We ran WC on B2 ZnTi ((001)-plane biaxial strain: -0.8%) and found that its volume is 15 Å³ per atom.
We ran SevenNet-l3i5 (machine-learned potential) on TiZrSr2O6 (I4/m) and found that its volume is 13 Å³ per atom.
We ran GGA-PBE on ReMgSrBaO6 (F-43m) (+1.5% uniaxial deformation along [001]) and found that its volume is 13 Å³ per atom.
When Al2NiRu (P4/mmm) ((001)-plane biaxial strain: +3%) is calculated with GGA-PBE, the volume is 13 Å³ per atom.
We ran GGA-PBEsol on Sn2CuAu (P-3m1) ((10-10)-plane biaxial strain: -2.4%) and found that its volume is 20 Å³ per atom.
We ran r²SCAN on Sn2GeSi5 (P-42m) and found that its volume is 24 Å³ per atom.
When L12 Pt3Ag (Pm-3m) is calculated with GGA-PBE, the volume is 16 Å³ per atom. Experimentally, it has a volume of 14.83 Å³/atom (diffraction).
When MgZnSe2 (Cm) is calculated with MACE-MPA-0 (machine-learned potential), the volume is 26 Å³ per atom.
We ran LDA on Sn2Cu5Ag (Pm) and found that its volume is 14 Å³ per atom.
When NiPt (R-3m) is calculated with GGA-PBEsol, the volume is 13 Å³ per atom.
We ran GGA-PBEsol on GaB2P3 (Cmc21) ((100)-plane biaxial strain: -1.2%) and found that its volume is 14 Å³ per atom.
When Cd2Hf (Fd-3m) is calculated with vdW-DF-C09, the volume is 20 Å³ per atom.